DFT results

Au2 Bi1 In1 (Pmmn, no. 59) / HSE06 / calculated E_gap: 0.00 eV
Ga1 Lu1 Ni4 (F-43m, no. 216) / HSE12s / calculated E_gap: 0.00 eV
Ti2PdCu (P4/mmm) / MGGAC / calculated E_gap: 0.00 eV
w-boron arsenide, under uniaxial strain of -1.5% in the [0001] direction / HSE06 / calculated E_gap: 1.70 eV [measured: unstrained BAs (F-43m): band gap = 1.8 eV (approximate value)]
At6 Cs4 K1 Na1 (C2/m, no. 12) / PBEsol0 / calculated E_gap: 4.33 eV
rutile GeO2 (P42/mnm), +2% biaxial strain in the (110) plane / PBE0 / calculated E_gap: 3.86 eV [measured: unstrained GeO2 (rutile, P42/mnm): band gap = 4.68 eV]
AlB2-type calcium disilicide, under 5 GPa / PBEsol / calculated E_gap: 0.00 eV [measured: CaSi2 (6-layer polytype, R-3m) at ambient pressure: band gap = 0 eV (metallic, no gap)]
BaAg3Si (R3m) / PBEsol+SOC / calculated E_gap: 0.00 eV
P2 S1 Se2 (C2/m, no. 12), at the lattice parameters of As2SSe2 / HSE06+D3(BJ) / calculated E_gap: 0.51 eV
Al1 Ni2 Ta1 (P4/mmm, no. 123) / PBEsol / calculated E_gap: 0.00 eV [measured: Al1 Ni2 Ta1 (Heusler, Fm-3m): band gap = 0 eV (a metal, no gap)]
Mg1 O3 Zn2 (Immm, no. 71) / HSE06 / calculated E_gap: 3.53 eV [measured: Mg1 O3 Zn2 (alloy, P63mc): band gap = 3.99 eV (film, optical transmission)]
Hf1 Pt1 S4 (P-3m1, no. 164) / HSE06+D3 / calculated E_gap: 1.48 eV